Simulation summary

Formula & Space group & Case & Method & Remark & Result & observed \\
\hline
trigonal Co$_{2}$NiGe$_{6}$ & P$\bar{3}$m1 & under an applied pressure of 6 GPa & LDA & - & volume per atom 14 A^3/atom & - \\
rhombohedral BaNiCr$_{3}$O$_{8}$ & R$\bar{3}$m & - & PBE+U & - & computed band gap on the k-point mesh, which may exceed the true gap (0 if below 0.1 eV) 0.63 eV & - \\
monoclinic Ga$_{2}$AlAs$_{3}$ & Cm & -0.5% axial strain in the [100] direction & HSE06@PBE & - & computed minimum direct band gap 1.156 eV & - \\
orthorhombic FePt$_{2}$Pd & Pmmm & - & PBEsol & - & mass density 16.22 g cm⁻³; mean distance to the closest neighbouring atom 2.678 Å; unit cell dimension a 2.711 Å; unit-cell edge length b 3.802 Å; length of lattice vector c 5.488 Å; mean Pd-site bond distance (CN = 12) 2.729 Å & - \\
rhombohedral ordered Cd$_{0.5}$Zn$_{0.5}$Te & R3m & - & HSE06@PBE & - & computed band gap E$_{g}$ 1.7 eV & - \\
monoclinic In$_{2}$GaAlO$_{6}$ & Cm & ε$_{biax}$ = +3% in the (001) plane, all other strains zero & mBJ & - & computed minimum direct band gap 3.129 eV & - \\
GaBSb2 & P-4m2 & - & MS2 & - & volume per atom 23 A^3/atom & - \\
monoclinic Ta$_{3}$NiSi$_{4}$ & Pm & - & WC & - & near-Fermi-level density of states (DOS, window half-width ≈ 0.2 eV) 0.437 states/eV per atom & - \\
SnSe & - & two-dimensional (2D) nanosheet, in-plane ε$_{xx}$ = ε$_{yy}$ = +1.2% & PBEsol & - & valence band maximum below the vacuum level 4.6 eV & - \\
monoclinic Al$_{4}$PAs$_{2}$Sb & Pm & - & PET-MAD-S 1.6+D3(BJ) (machine-learned potential) & - & volume per atom 23 A^3/atom & - \\
trigonal ScCuS$_{2}$ & P3m1 & -2.4% axial strain in the [0001] direction & PBEsol0 & - & computed minimum direct band gap 3.322 eV & unstrained ScCuS2 (P3m1): smallest direct gap 2.3 eV (optical absorption) \\
Rb2PtH4 & I4/mmm & - & PBEsol & - & bulk elastic modulus 16 GPa & - \\
monoclinic Ru$_{2}$SnSeS$_{2}$ & Pc & +2% axial strain in the [010] direction & PET-MAD-S 1.6 (machine-learned potential) & - & volume per atom 18 A^3/atom & - \\
orthorhombic SnPbHf$_{2}$O$_{6}$ & Amm2 & under biaxial strain of +1% in the (010) plane & LDA & - & hole conductivity effective mass (directional harmonic mean) 0.568 mₑ; strain energy per atom 1.836 meV/atom; average of the two in-plane principal stresses (tension taken as positive) 2.375 GPa & - \\
orthorhombic Ca$_{3}$CdF$_{8}$ & Cmmm & -3% [001] uniaxial strain, lateral dimensions fixed & PBE & - & computed band gap E$_{g}$ 5.1 eV & - \\
CoPt & Pm-3m & - & PW91 & - & net magnetization 1.2 Bohr magnetons per atom & CoPt (CuAu type, P4/mmm): saturation moment per atom 1 μB (0 K, ordered state) \\
monoclinic CuBiCl$_{4}$ & C2/m & - & PBE & doubtful & hole conductivity effective mass (directional harmonic mean) 2.345 mₑ & - \\
WSTe & R3m & - & HSE06@PBE & - & computed minimum direct band gap 2.193 eV & - \\
SnSi11 & P-4m2 & - & PBEsol & - & Debye temperature from elastic constants 533.5 K & - \\
monoclinic BiPTa$_{2}$O$_{4}$Te$_{4}$ & Cm & - & PBEsol & - & volume per atom 23 A^3/atom & - \\
cubic MoCo$_{3}$ & Pm$\bar{3}$m & - & PBEsol & - & bulk elastic modulus 288 GPa & - \\
Pt & Fm-3m & - & SevenNet-l3i5 (machine-learned potential) & - & bulk elastic modulus 248 GPa & bulk modulus 276 GPa (fcc, 298 K, annealed) \\
cubic HfO$_{2}$ & Fm$\bar{3}$m & under an applied pressure of 16 GPa & LAK & - & volume per atom 10 A^3/atom & HfO2 (Fm-3m) at ambient pressure: volume 11.15 Å³/atom (diffraction) \\
monoclinic ordered NiP$_{0.5}$As$_{0.5}$ & C2/m & under biaxial strain of +1.6% in the (100) plane & r2SCAN & - & computed band gap E$_{g}$ 0.0 eV & - \\